wurtzite CdS, biaxially strained by +2% in the (10-10) plane, cell otherwise fixed
functional: Stillinger-Weber (force field)
remark: without LO-TO splitting
highest-frequency Γ mode without LO–TO splitting: 371 cm^-1
lab value: CdS (F-43m): highest zone-centre phonon = 246 cm⁻¹ (film, 4.1 nm, 100 K, in situ resonant Raman)